Simulation summary

Q: What does LDA (VWN) give for FeNiB [Ima2] (under biaxial strain of +3.6% in the (001) plane, other dimensions fixed)?
A: The magnetic moment is 0.7 μ_B/atom.

Q: What does DFT (PBE) give for CaYScO4 [I4mm]?
A: The electron effective mass m* is 0.43 m_0.

Q: What does DFT-LDA give for Mg2TiSiO6 [R3] (remark: doubtful: it includes the strain energy of another functional's geometry)?
A: The ΔEf is -3.2 eV per atom.

Q: What does DFT (PBEsol) give for InGa2P3 [Imm2] (at 1 gigapascals)?
A: The B0 is 82 GPa.

Task: estimate the PBEsol+D3 result for CdZn3S3Se [Pm].
Answer: electron effective mass m* 0.14 m_0

Q: What does optB86b-vdW give for V2STe2 [P3m1] (biaxially strained by -3.6% in the (0001) plane)?
A: The magnetic moment is 0.0 μ_B/atom.

Q: What does DFT (PBE) give for In2Ga2AlAs5 [R3m] (under uniaxial strain of -2% in the [1-100] direction)?
A: The cell length a is 4.131 angstrom, the lattice constant c is 51.59 angstrom, the D_calc is 4.969 g/cc, the average nearest-neighbor distance ⟨dNN⟩ is 2.515 angstrom, the distance from arsenic to the closest atom in its first coordination shell is 2.470 angstrom and the maximum first-shell bond length around arsenic is 2.670 angstrom.

Task: estimate the MACE-MPA-0 (machine-learned potential) result for TiSiO4 [Cmmm].
Answer: atomic volume 9 A^3/atom

Measurements on unstrained TiO2 (rutile, P42/mnm) find a band gap of 3.0 eV (direct).
Task: estimate the DFT (PBEsol) result for rutile TiO2 [P42/mnm] (uniaxial [001] strain of +1.5%, laterally clamped).
Answer: calculated electronic band gap 1.8 eV

Task: estimate the DFT (PBE) result for Fe2CoPt [Pmm2].
Answer: atomic volume 13 A^3/atom

Task: estimate the DFT-LDA result for TiZrO4 [R-3m] (at 10 gigapascals).
Answer: hole conductivity effective mass (directional harmonic mean) 0.734 m_0

Task: estimate the MACE-MPA-0 (machine-learned potential) result for LaSc2BO6 [R32].
Answer: polycrystalline shear modulus in the Voigt-Reuss-Hill approximation 39.41 GPa, E_Hill 106.2 GPa, C11 209.2 GPa, C12 117.7 GPa, C13 57.99 GPa and C33 174.3 GPa

Q: What does SevenNet-l3i5 (machine-learned potential) give for Zn3TeO6 [R3] (biaxially strained by -2.4% in the (0001) plane)?
A: The E(ε) − E(0) is 12.69 meV per atom and the mean in-plane stress (negative in compression) is -7.667 GPa.

Q: What does DFT (PBE) give for Mg3Zn2O5 [R-3m] (at 8 gigapascals)?
A: The calculated lowest direct band-gap energy E_dir is 2.476 eV.

Task: estimate the DFT (PBEsol) result for a 2D sheet of Cr2F3Cl3 (+2.4% in-plane uniaxial strain perpendicular to the shortest lattice vector).
Answer: average nearest-neighbor distance ⟨dNN⟩ 2.090 angstrom, thickness d from the bottommost to the topmost atom 2.338 angstrom, distance from chromium to the closest atom in its first coordination shell 1.961 angstrom, maximum first-shell bond length around chromium 1.970 angstrom and resulting in-plane strain in the transverse direction -0.812 %

Task: estimate the DFT (PBE) result for BiInO2Te [I4mm].
Answer: ΔEf -0.9 eV per atom

Q: What does HSEsol give for SrAl2TiO6 [R32]?
A: The calculated electronic band gap is 3.0 eV.

Task: estimate the PBE+D3(BJ) result for Al2SeS [P-6m2].
Answer: atomic volume 23 A^3/atom

In the lab, Nb3Rh (Pm-3n) shows a volume of 16.73 Å³/atom (diffraction).
Q: What does DFT (PBE) give for Nb3Rh [Pm-3n]?
A: The atomic volume is 17 A^3/atom.

Task: estimate the DFT (PBE) result for ilmenite NaSbO3.
Answer: polycrystalline shear modulus in the Voigt-Reuss-Hill approximation 34.40 GPa, E_Hill 88.88 GPa, C11 193.1 GPa, C12 84.33 GPa and C13 21.60 GPa

Q: What does DFT (PBE) give for a sheet of BP?
A: The lowest optical phonon frequency at Γ (imaginary shown as negative) is 298.6 cm-1.

Task: estimate the SCAN result for Al2ScInN4 [P2/m] (under uniaxial strain of +0.8% in the [001] direction).
Answer: atomic volume 10 A^3/atom

Q: What does DFT (PBE) give for K2TaNbO6 [P4/mmm] (sheared by +5.4% between the [001] and [100] axes) (remark: doubtful)?
A: The electron effective mass m* is 0.39 m_0.

Task: estimate the DFT-LDA result for SrSeS [Cc].
Answer: B0 48 GPa

Q: What does DFT (PBE) give for Ir2Pt2GeSi3 [Pm] (+1% biaxial strain in the (001) plane)?
A: The atomic volume is 15 A^3/atom.

Task: estimate the DFT-LDA result for anti-CdCl2-type Cs2O (biaxially strained by +2.4% in the (0001) plane) (remark: without LO-TO splitting).
Answer: highest Γ-point phonon frequency 305 cm-1

Task: estimate the DFT (PBEsol) result for CaAgO2 [Cmme] (under uniaxial strain of -2.4% in the [001] direction).
Answer: mean density of states in a window of roughly ±0.2 eV centred on EF 0.191 states/eV per atom, E(ε) − E(0) 2.931 meV per atom and tension-positive uniaxial stress -2.823 GPa

Task: estimate the DFT (PBEsol) result for Ru7Rh2Pt5 [P3m1].
Answer: atomic volume 14 A^3/atom

Task: estimate the PET-OMat-S (machine-learned potential) result for Cu2PbNP [P4/mmm].
Answer: polycrystalline shear modulus in the Voigt-Reuss-Hill approximation 16.73 GPa, E_Hill 47.01 GPa, C11 213.2 GPa, C12 107.9 GPa, C13 43.26 GPa and C33 70.84 GPa

Q: What does PW91 give for TaW4Ru3 [P4/mmm]?
A: The ΔEf is 0.1 eV per atom.

Task: estimate the Stillinger-Weber (force field) result for CdZnS2 [P3m1].
Answer: lowest optical phonon frequency at Γ (imaginary shown as negative) 98.28 cm-1

Measurements on InSb (F-43m) find a volume of 33.85 Å³/atom (diffraction).
Q: What does DFT (PBE) give for wurtzite InSb?
A: The atomic volume is 36 A^3/atom.